At the LDA level, MnPS3 (space group #12) ((001) plane strained biaxially by +1.5%) shows a total magnetic moment per atom of 0.00 μ_B/atom.
According to LDA, Sr2FeNiO6 (space group #225) has a total magnetic moment per atom of 0.44 μ_B/atom. In experiments on SrFe0.5Ni0.5O3 (alloy, Pm-3m), the saturation moment per atom is 0.36 μB (5 K, SQUID magnetometry).
At the rev-vdW-DF2 level, Pb2BiVO6 (space group #123) (pressure: 6 GPa) (remark: not the ground state) shows a total magnetic moment per atom of 0.11 μ_B/atom.
At the LAK level, Hf2CoPt3Si4 (space group P-4m2) (+4.5% biaxial strain in the (001) plane) shows a total magnetic moment per atom of 0.15 μ_B/atom.
According to PBEsol, ordered CrSe0.5Te0.5 (space group #99) has a total magnetic moment per atom of 0.18 μ_B/atom.
At the rev-vdW-DF2 level, CdPb3Cu2O6 (space group P4mm) (on the lattice of CdSn3Cu2O6) shows a total magnetic moment per atom of 0.02 μ_B/atom.
At the LDA level, MgMnSSe (space group #25) (remark: not the ground state) shows a total magnetic moment per atom of 1.25 μ_B/atom.
At the WC level, Bi2RuLaO6 (space group R3) shows a total magnetic moment per atom of 0.10 μ_B/atom.
At the WC level, TaCo2 (space group #227) (remark: doubtful: the smearing may have much effect on the result) shows a total magnetic moment per atom of 0.00 μ_B/atom.
According to r²SCAN, hexagonal CsFeF3 has a total magnetic moment per atom of 0.54 μ_B/atom. As measured, it has a saturation moment per atom of 0.262 μB (6H).
According to PBE+U, PbCu3Cr4O12 (space group R-3) has a total magnetic moment per atom of 0.25 μ_B/atom.
According to PBE, Sr2MnO4 (space group I4/mmm) has a total magnetic moment per atom of 0.43 μ_B/atom.
At the r²SCAN level, Tl3MnF6 (space group R-3) shows a total magnetic moment per atom of 0.40 μ_B/atom.
According to PBE, BaGd (space group Pm-3m) has a total magnetic moment per atom of 3.83 μ_B/atom.
At the PBEsol level, V2NbMoO8 (space group Cmmm) shows a total magnetic moment per atom of 0.30 μ_B/atom.
According to HSE06, rutile NiF2 has a total magnetic moment per atom of 0.00 μ_B/atom.
At the r²SCAN level, Cr2BiCo3O8 (space group #166) shows a total magnetic moment per atom of 0.29 μ_B/atom.
According to PBE, CrV2CSi (space group Cmcm) has a total magnetic moment per atom of 0.20 μ_B/atom.
According to PBE+U, Cd2MnOF4 (space group #63) has a total magnetic moment per atom of 0.62 μ_B/atom.
According to rSCAN, Cu2Sb-type Mn2Sb has a total magnetic moment per atom of 0.00 μ_B/atom. Experimentally, it has a saturation moment per atom of 0.624 μB (Cu2Sb (C38) type, extrapolated to 0 K, magnetization).
According to HSE06, WRuO4 (space group #187) has a total magnetic moment per atom of 0.31 μ_B/atom.
At the PBE level, Mn3TeO6 (space group #146) shows a total magnetic moment per atom of 0.50 μ_B/atom.
At the PBE+D3(BJ) level, ordered MoVS3.5Se0.5 (space group #6) (-3% strain along [001], no Poisson relaxation) shows a total magnetic moment per atom of 0.11 μ_B/atom.
According to PBE+U, Zn4FeGaO7 (space group #194) has a total magnetic moment per atom of 0.39 μ_B/atom.
At the r²SCAN level, NaEuHfWO6 (space group F-43m) shows a total magnetic moment per atom of 0.69 μ_B/atom.
According to optB88-vdW, VHfTaSe6 (space group P3m1) (+3% biaxial strain in the (0001) plane) has a total magnetic moment per atom of 0.13 μ_B/atom.
According to r²SCAN, VReS4 (space group #164) has a total magnetic moment per atom of 0.17 μ_B/atom.
According to r²SCAN, TiMnSi2 (space group #4) (+1% uniaxial strain parallel to [001]) has a total magnetic moment per atom of 0.28 μ_B/atom.
At the PBEsol level, MnCoPt4Al2 (space group #166) (pressure: 15 GPa) shows a total magnetic moment per atom of 0.69 μ_B/atom.
At the PBE level, Zr3V3C (space group Fd-3m) shows a total magnetic moment per atom of 0.00 μ_B/atom.
According to PBE, Mn3Co5 (space group Im-3m) has a total magnetic moment per atom of 2.13 μ_B/atom.
At the LDA level, Cd4MnS5 (space group R3m) shows a total magnetic moment per atom of 0.50 μ_B/atom.